formula; symmetry; system; theory; remark; volume [Å³/atom]; experiment
Cs4Te3Se; Pm; -; revTPSS; -; 44.2; -
rhombohedral graphite (C); R-3m, rhombohedral; +0.5% strain applied along the [11-20] axis; r²SCAN+rVV10; -; 8.8; unstrained C (R-3m): volume = 8.74 Å³/atom (diffraction)
NiNb4; C2/m; -; DFT (r2SCAN); -; 16.5; -
Sr9Cd4Bi9; Pbam; +1% biaxial strain in the (010) plane; DFT-PBEsol; -; 34.1; -
FeCo2Te4 (iron cobalt telluride); C2/m, monoclinic; -; DFT-PBEsol; -; 18.7; -
CrCo intermetallic; P4/mmm, tetragonal; -; DFT (LDA); -; 10.2; -
Zr2Ag2ZnF14 (zirconium silver zinc fluoride); C2/m, monoclinic; -; hybrid DFT (HSE06); -; 14.7; -
mu-Co7Nb6; -; +1% strain applied along the [0001] axis; PET-OMat-S (machine-learned potential); -; 13.8; -
Sr2Pd4As3; I-4m2; -0.5% biaxial strain in the (001) plane; DFT (r2SCAN); -; 20.8; -
ZnBr3 (zinc bromide); C2, monoclinic; -; vdW-DF2; doubtful: it relaxed to a cell whose proportions differ from the given one's by over 8%; 34.2; -
KLaHf2O6 (potassium lanthanum hafnium oxide); Amm2, orthorhombic; -; PET-OMAD-S (machine-learned potential); -; 13.8; -
PbCuSbTe3; P21/m; -; MACE-MPA-0 (machine-learned potential); -; 32.2; -